Task: estimate the r²SCAN result for ZrAgZn6 in P4/mmm.
Answer: computed band gap 0.00 eV

Task: estimate the PET-OMAD-S (machine-learned potential) result for Ag6InSn in P-6m2.
Answer: elastic constant C44 30.20 GPa, Poisson's ratio (Hill average) 0.358, longitudinal speed of sound in a polycrystal 3.572 km/s, transverse speed of sound in a polycrystal 1.680 km/s and elastic Debye temperature 215.1 K

Task: estimate the r²SCAN+D3(BJ) result for CH5NO2 in Pc (at 4 GPa).
Answer: computed band gap 4.49 eV

Task: estimate the r²SCAN result for hexagonal vanadium disilicide (+0.5% isotropic strain within the (11-20) plane).
Answer: volume 12.6 Å³/atom
In the lab, unstrained VSi2 (P6422) shows a volume of 12.82 Å³/atom (diffraction).

Task: estimate the MS1 result for MgIr2S6 in Cmmm.
Answer: density of states within about 0.4 eV of the Fermi level 0.713 states/eV per atom

Task: estimate the PET-OMat-S (machine-learned potential) result for Co3Ni in I4/mmm.
Answer: volume 10.8 Å³/atom

Q: What does r²SCAN give for CrAl12 in Im-3?
A: The density of states within about 0.4 eV of the Fermi level is 0.370 states/eV per atom.

Task: estimate the MS2 result for L12 Pt3In in Pm-3m (+1.6% strain applied along the [110] axis).
Answer: density of states within about 0.2 eV of the Fermi level 0.723 states/eV per atom, mean Fermi velocity 4.028 10⁵ m/s, energy relative to the unstrained cell 2.740 meV/atom and uniaxial stress, positive in tension 3.180 GPa

Q: What does PBEsol give for Ga5NPAs3 in P1 (P1 ordering, 45% unlike pairs) (remark: doubtful: it relaxed to a cell whose proportions differ from the given one's by over 8%)?
A: The energy of formation is -0.27 eV/atom.

Q: What does HSE06 give for AuInSnTe4 in I-4 (same cell size and shape as AgInSnTe4)?
A: The mean distance to the nearest neighbour is 2.781 Å and the mean distance from the Au site to its 4 nearest neighbours is 2.771 Å.

Q: What does HSEsol give for W3Te4 in P63/m?
A: The volume is 23.1 Å³/atom.

Task: estimate the HSE06+BSE result for HfSn2GeO8 in Cmmm.
Answer: refractive index at 589 nm with excitons 2.053

Q: What does SCAN give for beta-tin monosulfide (-1.6% strain applied along the [010] axis)?
A: The onset of strong absorption (10 per μm) is 1.382 eV, the reflectance at 589 nm is 51.14 %, the refractive index at 589 nm is 5.282, the extinction coefficient at 589 nm is 1.943, the refractive index at 193 nm is 1.266 and the extinction coefficient at 193 nm is 2.160.
Experimentally, unstrained SnS (orthorhombic) has a refractive index of 3.6 (single crystal, infrared, extrapolated to zero wavelength, excluding lattice and free-carrier parts, infrared reflection).

Task: estimate the HSE06 result for ZrNH in P4/nmm.
Answer: computed band gap 0.88 eV

Task: estimate the B3LYP result for Mg5PbSSe5 in R3 (on the lattice of Mg5HgSSe5).
Answer: computed smallest direct gap 3.403 eV

Q: What does r²SCAN give for Fe2Ni5Pd5 in Pmm2 (Pmm2 ordering, 38% unlike pairs)?
A: The density of states within about 0.4 eV of the Fermi level is 0.799 states/eV per atom, the spin polarisation near the Fermi level is -66.02 %, the largest spin moment on one atom is 3.368 μB and the energy relative to the Pmmm order with 67% unlike pairs is 8.792 meV/atom.

Task: estimate the rSCAN result for K2LiRhF6 in Fm-3m.
Answer: energy of formation -2.64 eV/atom

Task: estimate the LDA result for AgH4C2N3S2 in P21/c.
Answer: mean electron mass 3.30 m_e

Q: What does PBEsol give for Hf2TiRu in P4/mmm (+1.5% biaxial strain in the (001) plane)?
A: The volume is 18.1 Å³/atom.

Task: estimate the PBEsol result for Ni5Sn in R32 (ferromagnetic).
Answer: energy of formation -0.09 eV/atom

Q: What does r²SCAN give for Ta3TiMn8Ga4 in Pm-3m (remark: doubtful)?
A: The net moment is 1.23 μB/atom.

Q: What does PET-OMat-S+D3(BJ) (machine-learned potential) give for AgS2TaO7 in Cmcm?
A: The volume is 13.9 Å³/atom.

Q: What does PBEsol give for Cs4Te3Se in Pm?
A: The median energy of the optical transitions is 4.628 eV.

Task: estimate the PET-OMat-S (machine-learned potential) result for nickeline (nickel arsenide) in P63/mmc (+1.5% isotropic strain within the (10-10) plane).
Answer: energy relative to the unstrained cell 3.229 meV/atom and mean in-plane stress, positive in tension 2.368 GPa

Task: estimate the BLYP result for Ba3As2S8 in P-3m1 (+1.5% biaxial strain parallel to (0001), zero out-of-plane strain).
Answer: mean electron mass 0.43 m_e

Task: estimate the SG4 result for bismuth antimonate (BiSbO4) in Cmmm.
Answer: computed band gap 0.88 eV

Task: estimate the MACE-MPA-0+D3(BJ) (machine-learned potential) result for C18H8N4O2 in P21/c (external pressure of 2 GPa) (remark: without LO-TO splitting).
Answer: top optical phonon 3225 cm-1

Q: What does MACE-MPA-0 (machine-learned potential) give for Ba3SrAu2O in C2/m (-0.5% uniaxial strain along [010])?
A: The volume is 33.2 Å³/atom.

Task: estimate the PET-OMat-S (machine-learned potential) result for Au2AlFeO4 in R-3m (remark: without LO-TO splitting).
Answer: top optical phonon 696 cm-1

Task: estimate the v2-sregTM result for Cr2Ir in C2/m.
Answer: density of states within about 0.2 eV of the Fermi level 0.931 states/eV per atom

Q: What does r²SCAN+D3(BJ) give for 1T-palladium disulfide?
A: The density is 5.445 g/cm³, the mean distance to the nearest neighbour is 2.392 Å, the lattice constant a is 3.555 Å, the lattice constant c is 4.751 Å and the mean distance from the Pd site to its 6 nearest neighbours is 2.392 Å.
When PdS2 (Pbca) is measured, the density is 4.91 g/cm³.

Task: estimate the PET-OMat-S (machine-learned potential) result for pyrite-type iridium oxide (external pressure of 5 GPa).
Answer: volume 9.8 Å³/atom
As measured, IrO2 (P42/mnm) at ambient pressure has a volume of 10.68 Å³/atom (diffraction).